DFT results

r2SCAN run on chromium(III) sulfide in R-3c, no. 167 (remark: without LO-TO splitting) finished: top zone-centre optical mode = 359 cm-1 [measured: Cr2S3 (R-3): highest zone-centre phonon 363.5 cm⁻¹ (powder, Raman)]
PBEsol run on InGa3NAs3 in Pm, +1% biaxial strain in the (010) plane (remark: without LO-TO splitting) finished: top zone-centre optical mode = 524 cm-1
r2SCAN run on Ca2ZrSnN4 in P2/m, no. 10, under 4 GPa (remark: without LO-TO splitting) finished: top zone-centre optical mode = 638 cm-1
HSE06 run on YRhC2 in Amm2 (remark: without LO-TO splitting) finished: top zone-centre optical mode = 1488 cm-1
PBEsol run on MoAl in P4/nmm, no. 129 (remark: without LO-TO splitting) finished: top zone-centre optical mode = 360 cm-1
PET-MAD-S 1.6+D3(BJ) (machine-learned potential) run on In4AlGaP2As4 in Cm, no. 8, +1.5% biaxial strain parallel to (001), zero out-of-plane strain (remark: without LO-TO splitting) finished: top zone-centre optical mode = 348 cm-1
PBEsol run on Sc2GeC in P6_3/mmc, no. 194 (remark: without LO-TO splitting) finished: top zone-centre optical mode = 580 cm-1
HSE12 run on SrMgAl3 in I-4m2, no. 119 (remark: without LO-TO splitting) finished: top zone-centre optical mode = 358 cm-1